Calculated properties

compound & space group & method & result & experiment \\
\hline
NaTlIrF6 & P-31c & r2SCAN & ΔE_f -2.10 eV atom⁻¹ & - \\
CaLa₂Au₂ & P4/mbm & r2SCAN & ΔE_f -0.74 eV atom⁻¹ & - \\
CsCmO₂ & P6₃/mmc & r²SCAN shifted to the HSE06 gap & n_∞ 2.01; optical dielectric constant 4.05; n(589 nm) 2.07; optical anisotropy Δn in the long-wavelength limit 0.075; Δn(589 nm) 0.082; Abbe number 26 & - \\
Cu₃MoTe₄ & P4̄3m & r²SCAN+rVV10 & calculated energy gap E_g in the insulating spin channel 1.03 eV & - \\
C₁₀H₆Cl₄O₂P₂ & P2₁ & r²SCAN+rVV10 & atomic volume 13.7 Å^3/atom & volume 14.51 Å³/atom (293 K, diffraction) \\
YCo₂CmO₆ & Pmc2₁ & r²SCAN+U & electron density-of-states effective mass 1.4 m_0; effective DOS N_c (T = 300 K) 4.2e+19 per cm³; ΔE to next CB (same spin) 0.03 eV; hole eff. mass 8.4 m_0; valence-band density-of-states effective mass 8.9 m_0; 300 K effective density of valence-band states N_V 6.6e+20 per cm³ & - \\
InZr₂(PO₄)₃ & R3̄c & r2SCAN & B_0 125 GPa & - \\
LiInF₄ & Pbcn & r2SCAN & atomic volume 11.5 Å^3/atom & volume 11.54 Å³/atom (diffraction) \\
Ba6GaGe2 & Immm & r2SCAN & nearest-neighbour Ge–Ge distance 2.57 Å; minimum Ba–Ge interatomic distance 3.29 Å; minimum Ba–Ga interatomic distance 3.60 Å & - \\
YScRu₂ & Fm3̄m & r2SCAN & calculated E_gap 0.00 eV & - \\
Ba2Au7In & P-4m2 & r2SCAN & ΔE_f -0.55 eV atom⁻¹ & - \\
HfZnGa & Imma & r2SCAN & average Bader charge of Hf 1.09 e; average Bader charge of Zn -0.45 e; average Bader charge of Ga -0.64 e & - \\